InAl2N3 (space group I-4m2, no. 119), at 5 GPa | r2SCAN | lattice constant a 3.201 Å | lattice constant c 13.66 Å | density 5.004 g/cm³ | mean distance to the nearest neighbour 1.929 Å | shortest distance from In to its first shell of neighbours 2.118 Å | longest distance from In to its first shell of neighbours 2.118 Å
ordered Ga0.5Al0.5N (space group P4/nmm, no. 129), at 8 GPa | r2SCAN | lattice constant a 2.894 Å | lattice constant c 8.205 Å | density 6.030 g/cm³ | mean distance to the nearest neighbour 2.007 Å | shortest distance from N to its first shell of neighbours 1.977 Å | longest distance from N to its first shell of neighbours 2.131 Å
RbFeSe2 (space group C2/c, no. 15) | HSE06 | lattice constant a 7.645 Å | lattice constant b 12.32 Å | lattice constant c 5.825 Å | density 3.924 g/cm³ | mean distance to the nearest neighbour 2.694 Å | β of the conventional cell 112.6 ° [measured: a = 7.476, b = 12.1, c = 5.666 Å (295 K, powder X-ray diffraction, on the paper's own axes)]
rock-salt VC (space group Fm-3m) | r2SCAN | lattice constant a 4.144 Å | density 5.875 g/cm³ | mean distance to the nearest neighbour 2.072 Å | mean distance from V to its 6 nearest neighbours 2.072 Å [measured: a = 4.169 Å (NaCl type, stoichiometric composition), density 5.77 g/cm³ (face-centred cubic)]
CsRbCa2AsSb (space group P4mm) | r2SCAN | lattice constant a 5.275 Å | lattice constant c 8.479 Å | density 3.485 g/cm³ | mean distance to the nearest neighbour 3.292 Å
BaHgAsH (space group P4/nmm), -1.5% biaxial strain in the (001) plane | PBEsol | lattice constant a 4.462 Å | density 7.952 g/cm³ | mean distance to the nearest neighbour 2.710 Å | shortest distance from H to its first shell of neighbours 2.613 Å | longest distance from H to its first shell of neighbours 2.613 Å | strain normal to the (001) plane 3.025 %
Mg2CdZn3O6 (space group P3m1, no. 156) | HSE06 | lattice constant a 3.052 Å | lattice constant c 15.05 Å | density 6.195 g/cm³ | mean distance to the nearest neighbour 2.143 Å
BaTeWO6 (space group P3, no. 143) | PBEsol | lattice constant a 5.592 Å | lattice constant c 5.351 Å | density 6.243 g/cm³ | mean distance to the nearest neighbour 1.954 Å
TiNbMoZn (space group P4mm, no. 99), -2% uniaxial strain along [001] | r2SCAN | lattice constant a 3.278 Å | lattice constant c 5.905 Å | density 7.908 g/cm³ | mean distance to the nearest neighbour 2.728 Å | shortest distance from Mo to its first shell of neighbours 2.727 Å | longest distance from Mo to its first shell of neighbours 3.278 Å
Rb2ZrCl2Br4 (space group C2/m, no. 12), +1% uniaxial strain along [010] | r2SCAN | lattice constant a 12.55 Å | lattice constant b 7.617 Å | lattice constant c 6.241 Å | density 3.656 g/cm³ | mean distance to the nearest neighbour 2.755 Å | shortest distance from Br to its first shell of neighbours 2.648 Å
TiRhPt (space group P63/mmc) | r2SCAN | lattice constant a 4.337 Å | lattice constant c 5.427 Å | density 12.99 g/cm³ | mean distance to the nearest neighbour 2.574 Å
SrCaGe2Se4 (space group P2/m, no. 10) | r2SCAN | lattice constant a 7.223 Å | lattice constant b 4.167 Å | lattice constant c 7.242 Å | density 4.755 g/cm³ | mean distance to the nearest neighbour 2.902 Å | β of the conventional cell 109.4 °
PbSe2 (space group I4/mcm, no. 140) | r2SCAN | lattice constant a 6.478 Å | lattice constant c 7.801 Å | density 7.409 g/cm³ | mean distance to the nearest neighbour 2.653 Å [measured: a = 6.427, c = 7.703 Å (powder X-ray diffraction)]
CuCrO2 (space group Cmcm, no. 63), -3% uniaxial strain along [100] | PBEsol | lattice constant a 2.869 Å | lattice constant b 4.948 Å | lattice constant c 11.58 Å | density 5.961 g/cm³ | mean distance to the nearest neighbour 1.868 Å | shortest distance from Cu to its first shell of neighbours 1.838 Å
Ba2Sr2AsSbBr2 (space group P2/m, no. 10) | HSE06 | lattice constant a 8.208 Å | lattice constant b 4.796 Å | lattice constant c 8.299 Å | density 4.329 g/cm³ | mean distance to the nearest neighbour 3.264 Å | β of the conventional cell 108.8 °
LuTi2Ga4 (space group I4/mmm, no. 139) | r2SCAN | lattice constant a 6.642 Å | lattice constant c 5.442 Å | density 7.604 g/cm³ | mean distance to the nearest neighbour 2.679 Å | mean distance from Ga to its 9 nearest neighbours 2.768 Å [measured: a = 6.662, c = 5.484 Å (YbMo2Al4 type)]
YGaH6 (space group R-3m), +2% biaxial strain in the (0001) plane | r2SCAN | lattice constant a 4.375 Å | lattice constant c 12.76 Å | density 3.877 g/cm³ | mean distance to the nearest neighbour 1.806 Å | shortest distance from Ga to its first shell of neighbours 1.717 Å | longest distance from Ga to its first shell of neighbours 1.717 Å
FePd (space group I41/amd, no. 141), +1% biaxial strain in the (001) plane | r2SCAN | lattice constant a 3.797 Å | lattice constant c 7.687 Å | density 9.727 g/cm³ | mean distance to the nearest neighbour 2.685 Å | shortest distance from Fe to its first shell of neighbours 2.685 Å | longest distance from Fe to its first shell of neighbours 2.701 Å
HfSiO4 (space group I41/amd), at 5 GPa | r2SCAN | lattice constant a 6.507 Å | lattice constant c 5.937 Å | density 7.149 g/cm³ | mean distance to the nearest neighbour 1.694 Å | shortest distance from O to its first shell of neighbours 1.616 Å | longest distance from O to its first shell of neighbours 1.616 Å [measured: HfSiO4 (hafnon (zircon type), I41/amd) at ambient pressure: density 6.97 g/cm³; HfSiO4 (zircon-type tetragonal, I41/amd): a = 6.572, c = 5.963 Å (earlier structure determination)]
Lu2BiAsO8 (space group C2), +2.4% biaxial strain in the (001) plane | r2SCAN | lattice constant a 7.379 Å | lattice constant b 11.30 Å
Hf2SnS3Se3 (space group P3m1, no. 156), -3% biaxial strain in the (0001) plane | r2SCAN+D3(BJ) | lattice constant a 3.590 Å | lattice constant c 18.44 Å | density 6.525 g/cm³ | mean distance to the nearest neighbour 2.581 Å | shortest distance from S to its first shell of neighbours 2.519 Å | longest distance from S to its first shell of neighbours 2.551 Å
ordered Hf0.5Zr0.5V5 (space group C2/m, no. 12), +1.6% biaxial strain in the (001) plane | r2SCAN | lattice constant a 9.131 Å | lattice constant b 6.266 Å | lattice constant c 6.674 Å | density 7.214 g/cm³ | mean distance to the nearest neighbour 2.510 Å | shortest distance from Zr to its first shell of neighbours 2.768 Å
ordered Sc0.5In0.5N (space group R-3m, no. 166) | r2SCAN | lattice constant a 3.265 Å | lattice constant c 15.69 Å | density 6.457 g/cm³ | mean distance to the nearest neighbour 2.278 Å | shortest distance from N to its first shell of neighbours 2.262 Å | longest distance from N to its first shell of neighbours 2.328 Å
Zr4CdGa (space group I422), +1% uniaxial strain along [110] | r2SCAN | lattice constant a 6.982 Å | lattice constant c 5.288 Å | density 7.049 g/cm³ | mean distance to the nearest neighbour 2.851 Å | shortest distance from Ga to its first shell of neighbours 2.644 Å | longest distance from Ga to its first shell of neighbours 2.976 Å